Task: estimate the r²SCAN result for Mn<sub>4</sub>GaC<sub>2</sub> (Cmcm).
Answer: bulk resistivity times mean free path along the axis where the product is largest 21.6 ×10⁻¹⁶ Ω m² and transport spin polarisation 21 %

Q: What does r²SCAN give for LaSc<sub>3</sub>Fe (Pm-3m)?
A: The average La Bader charge is 0.60 e, the average Sc Bader charge is 1.05 e and the average Fe Bader charge is -3.75 e.

Q: What does r²SCAN give for Sc6Te3Se2S (C2/m)?
A: The bulk modulus K is 75 GPa.

When LaSi3N5 (P212121) is measured, the optical gap is 4.5 eV (as the onset of absorption, at an unstated temperature, by diffuse reflectance).
Q: What does HSE give for LaSi<sub>3</sub>N<sub>5</sub> (P2<sub>1</sub>2<sub>1</sub>2<sub>1</sub>)?
A: The computed smallest direct gap is 4.80 eV and the computed band gap with SOC is 4.72 eV.

Task: estimate the HSE result for Li<sub>3</sub>Ce<sub>3</sub>MnSe<sub>8</sub> (R-3m).
Answer: computed VBM–CBM gap 0.00 eV

Q: What does r²SCAN give for Zr6Ru7Ga16 (Fm-3m)?
A: The modulus of elasticity in shear is 63.6 GPa, the modulus of elasticity in tension is 167 GPa, the Poisson coefficient is 0.31, the crystallographic density D<sub>x</sub> is 8.42 g cm⁻³, the bulk modulus under hydrostatic loading is 150 GPa and the universal anisotropy is 1.5.

Q: What does r²SCAN give for K<sub>3</sub>Sr<sub>2</sub>TaO<sub>6</sub> (C2/m)?
A: The average K Bader charge is 0.81 e, the average Sr Bader charge is 1.56 e, the average Ta Bader charge is 2.94 e and the average O Bader charge is -1.42 e.

Q: What does r²SCAN give for monoclinic CsO$_{12}$P$_{4}$Y (P2$_{1}$/c, No. 14)?
A: The elastic modulus c<sub>46</sub> is -15.3 GPa.